First-principles data

Sn3Ge5 (space group P3m1), +1.5% uniaxial strain along [11-20]
functional: r2SCAN
N(E) within ~0.2 eV of E$_F$: 0.117 states/eV per atom

tetragonal CoMnNi$_6$ (space group P4/mmm, tetragonal)
functional: r2SCAN
N(E) within ~0.2 eV of E$_F$: 0.855 states/eV per atom
spin polarization ratio near the Fermi energy: -65.76 %
maximum local spin moment: 3.631 μB

cubic AgI$_6$K$_2$Tl (space group Fm$\bar{3}$m, cubic), under 2 GPa
functional: PBE
N(E) within ~0.2 eV of E$_F$: 0.266 states/eV per atom

orthorhombic ordered AgCl$_{0.5}$I$_{0.5}$ (space group Amm2, orthorhombic)
functional: rVV10
remark: doubtful
N(E) within ~0.2 eV of E$_F$: 0.039 states/eV per atom

orthorhombic FeHO$_2$ (space group Cmcm, orthorhombic)
functional: PBEsol
N(E) within ~0.2 eV of E$_F$: 0.617 states/eV per atom
spin polarization ratio near the Fermi energy: -97.97 %
maximum local spin moment: 0.926 μB
lab value: FeHO2 (Pnma): ordered moment = 3.8 μB (powder, for Fe, quoted from Bocquet and Kennedy)

LaCu3Sn2 (space group P6/mmm)
functional: WC
N(E) within ~0.2 eV of E$_F$: 0.512 states/eV per atom

rhombohedral CCrP (space group R$\bar{3}$m, rhombohedral)
functional: vdW-DF-C09
N(E) within ~0.2 eV of E$_F$: 0.685 states/eV per atom

tetragonal AgB$_2$NaTe$_4$ (space group I422, tetragonal)
functional: PBE+D3(BJ)
remark: doubtful
N(E) within ~0.2 eV of E$_F$: 0.086 states/eV per atom

Si5C3 (space group Pm)
functional: PBEsol
N(E) within ~0.2 eV of E$_F$: 0.239 states/eV per atom

PbGe2SnTe5 (space group P3m1), +2% biaxial strain in the (0001) plane
functional: SCAN
N(E) within ~0.2 eV of E$_F$: 0.444 states/eV per atom

monoclinic NiPdTe$_4$ (space group P2/m, monoclinic)
functional: PBE+D3(BJ)
N(E) within ~0.2 eV of E$_F$: 0.486 states/eV per atom

rhombohedral Cu$_4$MgS$_4$Se (space group R3m, rhombohedral)
functional: PBEsol
N(E) within ~0.2 eV of E$_F$: 0.727 states/eV per atom

cubic hafnium diselenide (HfSe$_2$) (space group Fm$\bar{3}$m, cubic)
functional: r2SCAN
N(E) within ~0.2 eV of E$_F$: 0.234 states/eV per atom
mean Fermi velocity ⟨v$_F$⟩: 4.533 10⁵ m/s

CrNbSe4, sheet, +2.4% biaxial strain in its plane
functional: PBEsol
N(E) within ~0.2 eV of E$_F$: 0.422 states/eV per atom
spin polarization ratio near the Fermi energy: 8.94 %
maximum local spin moment: 2.395 μB
E(ε) − E(0): 8.000 meV/atom
mean in-plane 2D stress (positive = tensile): 1.425 N/m

rhombohedral CoCuSi$_4$ (space group R$\bar{3}$m, rhombohedral), (0001) biaxial strain, ε = +1.5%
functional: PBE
N(E) within ~0.2 eV of E$_F$: 0.292 states/eV per atom
E(ε) − E(0): 4.919 meV/atom
average in-plane stress (σ$_{xx}$ + σ$_{yy}$)/2 (tensile > 0): 3.629 GPa

trigonal AgAuPd$_2$Sb$_2$ (space group P3m1, trigonal)
functional: LDA
N(E) within ~0.2 eV of E$_F$: 0.406 states/eV per atom

rhombohedral Cu$_4$NaSb$_2$ (space group R$\bar{3}$m, rhombohedral)
functional: r2SCAN
N(E) within ~0.2 eV of E$_F$: 0.236 states/eV per atom

L12 ScAl3 (space group Pm-3m)
functional: PBEsol
N(E) within ~0.2 eV of E$_F$: 0.342 states/eV per atom
mean Fermi velocity ⟨v$_F$⟩: 6.959 10⁵ m/s

NbV2Si6 (space group C222)
functional: PBEsol
N(E) within ~0.2 eV of E$_F$: 0.490 states/eV per atom

ZrTe (space group F-43m)
functional: optB86b-vdW
N(E) within ~0.2 eV of E$_F$: 1.652 states/eV per atom
mean Fermi velocity ⟨v$_F$⟩: 2.392 10⁵ m/s
E − E(Pnma): 897.1 meV/atom

tetragonal NbO$_6$Pb$_2$Ti (space group P4/mmm, tetragonal)
functional: r2SCAN
N(E) within ~0.2 eV of E$_F$: 0.238 states/eV per atom

orthorhombic CoGeNiSi (space group Pmn2$_1$, orthorhombic)
functional: PBE
N(E) within ~0.2 eV of E$_F$: 0.370 states/eV per atom

tetragonal GaNi$_5$Zn$_4$ (space group P4/m, tetragonal), uniaxial [001] strain of -2.4%
functional: LDA
N(E) within ~0.2 eV of E$_F$: 0.471 states/eV per atom

monoclinic CoPdSi$_2$ (space group P2$_1$/m, monoclinic)
functional: PBE
N(E) within ~0.2 eV of E$_F$: 0.329 states/eV per atom